formula; space group; case; functional; computed minimum direct band gap [eV]; experiment
ScInAlN3 (scandium indium aluminum nitride); No. 156; ε_biax = +1% in the (0001) plane; QSGW; 4.040; -
KGaC2O6; R-3; on the lattice of KAlC2O6; DFT (r2SCAN); 5.497; -
PS2; No. 5; -; r2SCAN+D4; 2.376; -
ordered In0.25Al0.75Sb; No. 25; -; r2SCAN+D4; 1.437; -
ordered CdSnS1.5Se0.5; No. 8; lattice fixed to that of Sn2Pb2S3Se; DFT (r2SCAN); 1.201; -
zinc titanium nitride; No. 122; ε_biax = +3% in the (001) plane; SG4; 2.436; -
ordered Mg0.75Zn0.25O; No. 156; -; PBEsol+D3(BJ); 2.100; -
AgSi2P3; No. 44; -; r2SCANh+SOC; 0.450; -
Ta2O5; Cmmm; at 9 GPa; GLLB-SC; 5.136; Ta2O5 (Amm2) at ambient pressure: band gap = 4.0 eV (powder, diffuse reflectance)
ordered BeCl1.5I0.5; No. 8; -; HSE06+D3; 6.578; -
thortveitite (Sc2Si2O7); C2/m; -; DFT (LDA); 4.483; -
AlB4N5; No. 119; under 2.5 GPa pressure; r2SCAN+D3(BJ)-ATM; 4.293; -